[PET-MAD-S 1.6 (machine-learned potential)] TaNbSb2O10 (Pm): minimum optical phonon frequency ω_min at the Γ point (imaginary modes negative) = -29.85 cm⁻¹
[DFT-r2SCAN] vanadium lead sulfide (VPbS₂) (P6₃/mmc, no. 194), (112̄0)-plane biaxial strain: -3%: E_strain = 24.20 meV atom⁻¹, mean in-plane stress σ_∥ (positive = tensile) = -6.446 GPa
[DFT-r2SCAN] tetragonal zirconium oxysulfide (P4/nmm, no. 129), (001)-plane biaxial strain: -1.5%: calculated energy gap = 1.1 eV
[DFT-PBE] CaAl2Si2 (P-3m1), +3% biaxial strain in the (0001) plane: out-of-plane strain normal to (0001) = -1.815 %
[RPBE] nickel(II) oxide, two-dimensional (2D) nanosheet, +1.2% in-plane uniaxial strain perpendicular to the shortest lattice vector: net spin moment = 0.6 μB/atom
[DFT-PBEsol] ZrCrCN (Cm, no. 8): cell volume per atom = 10 Å^3/atom
[DFT-PBE] Sn2Si3Ge4C (P3m1), at 8 GPa: ΔV/V_0 = -9.641 %
[DFT-r2SCAN] indium gallium nitride (In₂Ga₃N₅) (C2, no. 5): harmonic mean of the directional hole effective masses = 0.290 m_e
[B3LYP] GaScN2 (P3m1): calculated energy gap = 2.5 eV
[PBE+D3(BJ)] W2Re2Se7Te (Pm): cell volume per atom = 20 Å^3/atom
[PET-MAD-S 1.6+D3(BJ) (machine-learned potential)] Ga4As3Sb (Amm2): elastic Debye temperature θ_D = 302.9 K
[DFT-PBE] tantalum bismuth vanadium oxide (TaBiV₂O₁₀) (Pm, no. 6): unit-cell edge length a = 3.999 Å, lattice parameter b = 3.835 Å, unit-cell edge length c = 12.82 Å, calculated density = 5.506 g/cm³, mean nearest-neighbor separation = 1.836 Å, interaxial angle β in the conventional cell = 90.21 degrees
[DFT-PBEsol] titanium tungsten oxide (TiWO₅) (Pmc2₁, no. 26) (remark: doubtful: it includes the strain energy of another functional's geometry): ΔE_f = -2.6 eV/atom
[DFT-r2SCAN] Y2MnCoO6 (P-6m2), +2% biaxial strain in the (11-20) plane, other dimensions held (remark: not the ground state): net spin moment = 0.8 μB/atom
[DFT (LDA)] C15 ScAl2 (Fd-3m), +3% biaxial strain in the (001) plane: cell volume per atom = 18 Å^3/atom
[DFT-PBEsol] gallium niobate (C2/m, no. 12), under biaxial strain of +1.5% in the (010) plane, other dimensions fixed: mean nearest-neighbor separation = 1.896 Å, distance from oxygen to the closest atom in its first coordination shell = 1.806 Å, maximum first-shell O–neighbour separation r_max = 2.206 Å
[PBE+D3(BJ)] demicheleite-(Br) (bismuth sulfide bromide), under biaxial strain of +2% in the (010) plane, other dimensions fixed: m_e* = 0.39 m_e
[PBE+rVV10L] divanadium hydride (C2/m, no. 12), under biaxial strain of +3% in the (001) plane, other dimensions fixed: DOS near E_F (about ±0.2 eV) = 0.725 states/eV per atom, average band velocity magnitude at E_F = 3.349 10⁵ m/s
[DFT (LDA)] zinc(II) oxide, two-dimensional (2D) nanosheet: electron affinity = 4.0 eV
[DFT-PBE] alpha-quartz silicon dioxide, uniaxial strain ε = +3% along [0001]: m_e* = 0.51 m_e; vs measured: SiO2 (amorphous): electron mass = 0.5 m_e (film, tunnelling effective mass, thermally grown thin oxide, Fowler-Nordheim tunnelling)
[DFT-PBE] scandia (R3̄c, no. 167): m_e* = 1.65 m_e
[DFT-PBE] SiGe (Pmm2, no. 25), (001)-plane biaxial strain: +1.6%: unit-cell edge length a = 4.024 Å, lattice parameter b = 8.054 Å, unit-cell edge length c = 5.521 Å, calculated density = 3.738 g/cm³, mean nearest-neighbor separation = 2.416 Å, distance from germanium to the closest atom in its first coordination shell = 2.427 Å
[DFT-PBEsol] antimony(III) telluride, two-dimensional (2D) nanosheet: ionization potential = 4.9 eV
[GFN1-xTB (tight binding)] gallium indium phosphide (Ga₅InP₆) (P3m1, no. 156): cell volume per atom = 23 Å^3/atom
[DFT-PBEsol] Al3PAs2 (P3m1): harmonic mean of the directional hole effective masses = 0.269 m_e, arithmetic mean of the Voigt and Reuss shear moduli = 41.42 GPa, VRH Young's modulus = 105.3 GPa, elastic stiffness coefficient c11 = 140.2 GPa, elastic stiffness coefficient c12 = 49.49 GPa
[PBE+U] orthorhombic holmium chromite: unit-cell edge length a = 5.591 Å, lattice parameter b = 7.631 Å, unit-cell edge length c = 5.283 Å; vs measured: a = 5.529, b = 7.55, c = 5.252 Å (powder, 295 K, X-ray Rietveld, on the paper's own axes)
[HSE06@PBE] HfZrSn2S8 (P3m1): calculated energy gap = 1.9 eV
[DFT-HSE06] GeSiO₄ (F4̄3m, no. 216): calculated energy gap = 6.2 eV
[GW (G₀W₀@PBE)] Ge₄SSe₂Te (Pm, no. 6): calculated energy gap = 1.0 eV
[PET-MAD-S 1.6 (machine-learned potential)] lithium hafnium tungsten oxide (Li₂HfWO₆) (P4/m, no. 83) (remark: without LO-TO splitting): top zone-centre optical mode = 907 cm⁻¹
[DFT-PBE] SnTiS₂Se₂, two-dimensional (2D) nanosheet (remark: doubtful): ionization potential = 5.8 eV
[GW (G₀W₀@PBE)] GeSi2O6 (C2): calculated energy gap = 7.9 eV